Calculated properties

compound; space group; theory; remark; result; expt.
rhombohedral ScGa3B3; R3m; PBEsol; -; "crystallographic density Dx 4.154 g/cm³; nearest-neighbor distance averaged over all atoms 1.938 Å; lattice parameter along the a axis 7.789 Å; unit-cell edge length c 6.540 Å; average of the 3 shortest interatomic distances from the Sc site 2.396 Å"; -
cubic ordered In0.75Ga0.25Bi; P-43m; PBE; -; "crystallographic density Dx 6.739 g/cm³; nearest-neighbor distance averaged over all atoms 2.876 Å; lattice parameter along the a axis 6.754 Å; average of the 4 shortest interatomic distances from the Bi site 2.925 Å"; -
orthorhombic ScGaZnO4; Imma; PBEsol; -; "crystallographic density Dx 5.208 g/cm³; nearest-neighbor distance averaged over all atoms 2.005 Å; lattice parameter along the a axis 5.978 Å; b lattice parameter 6.115 Å; unit-cell edge length c 8.516 Å; average of the 6 shortest interatomic distances from the Sc site 2.089 Å"; -
tetragonal FeF2; P4_2/mnm; PBEsol; not the ground state; "crystallographic density Dx 4.427 g/cm³; nearest-neighbor distance averaged over all atoms 2.013 Å; lattice parameter along the a axis 4.996 Å; unit-cell edge length c 2.821 Å; average of the 6 shortest interatomic distances from the Fe site 2.053 Å"; density 4.28 g/cm³ (rutile), a = 4.697, c = 3.309 Å (rutile)
cubic CaSrRu2O6; Fm-3m; PBEsol; -; "crystallographic density Dx 6.023 g/cm³; nearest-neighbor distance averaged over all atoms 2.104 Å; lattice parameter along the a axis 7.773 Å; average of the 12 shortest interatomic distances from the Ca site 2.748 Å"; -
ZrTi3O8; P3m1; PBE; -; "crystallographic density Dx 1.917 g/cm³; nearest-neighbor distance averaged over all atoms 1.826 Å; lattice parameter along the a axis 6.050 Å; unit-cell edge length c 9.917 Å; average of the 4 shortest interatomic distances from the Ti site 1.822 Å"; -
Ca2SnPCl3; P4/mmm; PBE; -; "crystallographic density Dx 2.906 g/cm³; nearest-neighbor distance averaged over all atoms 2.863 Å; lattice parameter along the a axis 5.799 Å; unit-cell edge length c 5.714 Å; average of the 6 shortest interatomic distances from the Ca site 2.885 Å"; -
trigonal ZrSi3C2Ge2; P3m1; rev-vdW-DF2; -; "crystallographic density Dx 4.708 g/cm³; nearest-neighbor distance averaged over all atoms 2.174 Å; lattice parameter along the a axis 3.103 Å; unit-cell edge length c 29.17 Å; average distance from the Zr site to its first coordination shell 2.917 Å"; -
rhombohedral ordered TiGe0.25Si0.75; R3; LDA; -; "crystallographic density Dx 4.913 g/cm³; nearest-neighbor distance averaged over all atoms 2.562 Å; lattice parameter along the a axis 6.761 Å; unit-cell edge length c 8.921 Å; average of the 13 shortest interatomic distances from the Ti site 2.812 Å"; -
rhombohedral NaSc2FeO6; R-3; r2SCAN; -; "crystallographic density Dx 3.845 g/cm³; nearest-neighbor distance averaged over all atoms 1.940 Å; lattice parameter along the a axis 5.448 Å; unit-cell edge length c 13.35 Å; average of the 3 shortest interatomic distances from the Sc site 2.058 Å"; -
trigonal WNbSSe3; P3m1; PBE+D3(BJ); -; "crystallographic density Dx 7.612 g/cm³; nearest-neighbor distance averaged over all atoms 2.521 Å; lattice parameter along the a axis 3.320 Å; unit-cell edge length c 12.47 Å; average of the 6 shortest interatomic distances from the Nb site 2.521 Å"; -
LiCl; P63mc; PBEsol; -; "crystallographic density Dx 1.748 g/cm³; nearest-neighbor distance averaged over all atoms 2.355 Å; lattice parameter along the a axis 3.882 Å; unit-cell edge length c 6.169 Å; average of the 4 shortest interatomic distances from the Li site 2.357 Å"; "LiCl (P63mc): a = 3.852, c = 6.118 Å (film, 223 K, powder X-ray diffraction); LiCl (cubic, Fm-3m): density 2.07 g/cm³ (298 K)"
cubic Cr; Fm-3m; PBE; -; "crystallographic density Dx 7.268 g/cm³; nearest-neighbor distance averaged over all atoms 2.561 Å; lattice parameter along the a axis 3.622 Å; d_min(Cr–any atom) 2.561 Å"; "a = 3.68 Å (diffraction); Cr (Im-3m): density 7.19 g/cm³ (at STP)"
rock-salt YAs; Fm-3m; PBEsol; -; "crystallographic density Dx 5.722 g/cm³; nearest-neighbor distance averaged over all atoms 2.875 Å; lattice parameter along the a axis 5.751 Å; average of the 6 shortest interatomic distances from the Y site 2.875 Å"; density 5.59 g/cm³ (cubic), a = 5.796 Å (NaCl structure)
rhombohedral ordered GaP0.75As0.25; R3m; PBEsol; -; "crystallographic density Dx 4.479 g/cm³; nearest-neighbor distance averaged over all atoms 2.363 Å; lattice parameter along the a axis 3.883 Å; unit-cell edge length c 38.05 Å; average of the 4 shortest interatomic distances from the Ga site 2.378 Å"; -
monoclinic P2TaNbO8; Pm; PBEsol; -; "crystallographic density Dx 4.930 g/cm³; nearest-neighbor distance averaged over all atoms 1.803 Å; lattice parameter along the a axis 4.736 Å; b lattice parameter 3.074 Å; unit-cell edge length c 10.73 Å; cell angle beta (conventional cell) 90.98 degrees"; -
YInN2; I4/mmm; PBE; -; "crystallographic density Dx 6.877 g/cm³; nearest-neighbor distance averaged over all atoms 2.357 Å; lattice parameter along the a axis 4.849 Å; unit-cell edge length c 19.04 Å"; -
antiferrodistortive SrTiO3; -; PBEsol; -; "crystallographic density Dx 5.152 g/cm³; nearest-neighbor distance averaged over all atoms 2.089 Å; lattice parameter along the a axis 5.499 Å; unit-cell edge length c 7.824 Å; d_min(Ti–any atom) 1.953 Å"; "a = 5.507, c = 7.796 Å (50 K); SrTiO3 (Pm-3m): density 5.13 g/cm³ (synthetic)"
V2WHfN4; P3m1; PBEsol; -; "crystallographic density Dx 11.22 g/cm³; nearest-neighbor distance averaged over all atoms 2.112 Å; lattice parameter along the a axis 2.838 Å; unit-cell edge length c 22.07 Å; average of the 6 shortest interatomic distances from the V site 2.090 Å"; -
ε-FeSi; P2_13; PBEsol; -; "crystallographic density Dx 6.541 g/cm³; nearest-neighbor distance averaged over all atoms 2.256 Å; lattice parameter along the a axis 4.401 Å; average of the 13 shortest interatomic distances from the Fe site 2.517 Å"; density 6.1 g/cm³ (300 K), a = 4.486 Å (B20 cubic chiral, single crystal, 300 K, single-crystal X-ray diffraction)
trigonal Ni3Au2CuSn6; P-3m1; PBE; -; "crystallographic density Dx 9.508 g/cm³; nearest-neighbor distance averaged over all atoms 2.630 Å; lattice parameter along the a axis 4.130 Å; unit-cell edge length c 15.91 Å; average of the 8 shortest interatomic distances from the Ni site 2.649 Å"; -
tetragonal Pd2Co3; I4/mmm; PBE; -; "crystallographic density Dx 10.13 g/cm³; nearest-neighbor distance averaged over all atoms 2.531 Å; lattice parameter along the a axis 2.668 Å; unit-cell edge length c 17.94 Å; average of the 12 shortest interatomic distances from the Co site 2.569 Å"; -
orthorhombic Sb3GaPAs3; Pmm2; PBEsol; -; "crystallographic density Dx 6.114 g/cm³; nearest-neighbor distance averaged over all atoms 2.596 Å; lattice parameter along the a axis 3.981 Å; b lattice parameter 10.99 Å; unit-cell edge length c 4.289 Å; average of the 4 shortest interatomic distances from the Sb site 2.775 Å"; -
tetragonal NaScSe2; I4_1/amd; PBE; -; "crystallographic density Dx 4.087 g/cm³; nearest-neighbor distance averaged over all atoms 2.712 Å; lattice parameter along the a axis 5.621 Å; unit-cell edge length c 11.62 Å; average of the 4 shortest interatomic distances from the Na site 2.820 Å"; -